Simulation summary

DFT (PBEsol) predicts that trigonal Cd<sub>3</sub>O<sub>4</sub>Sn (P3m1) has a mean atomic volume of 16.5 Å^3/atom. GFN1-xTB (tight binding) gives β-N<sub>4</sub>Si<sub>3</sub> (uniaxial strain ∥ [11-20]: +2%) a mean atomic volume of 11.4 Å^3/atom. In experiments on unstrained N4Si3 (P63/m), the volume is 10.40 Å³/atom (295 K, diffraction). PET-OMAD-S (machine-learned potential) predicts that tetragonal C<sub>2</sub>ScTlZn (P-4m2) (20 GPa) has a mean atomic volume of 13.6 Å^3/atom. DFT (PBEsol) gives CoTe (P63/mmc) a mean atomic volume of 16.7 Å^3/atom. DFT (PBE) predicts that rhombohedral AlAs<sub>2</sub>In<sub>4</sub>P<sub>3</sub> (R3m) has a mean atomic volume of 26.7 Å^3/atom. Stillinger-Weber (force field) gives ordered Cd₀.₂₅Zn₀.₇₅Se₀.₂₅S₀.₂₅Te₀.₅ (Cm, monoclinic) a mean atomic volume of 26.1 Å^3/atom. rev-vdW-DF2 predicts that tetragonal MgO<sub>4</sub>SnZn<sub>2</sub> (P-42m) (12 GPa) has a mean atomic volume of 12.8 Å^3/atom. PBE+D3(BJ) gives rhombohedral O<sub>3</sub>Te (R-3c) (10 GPa) a mean atomic volume of 11.3 Å^3/atom. When O3Te (R-3c) at ambient pressure is measured, the volume is 11.35 Å³/atom (diffraction).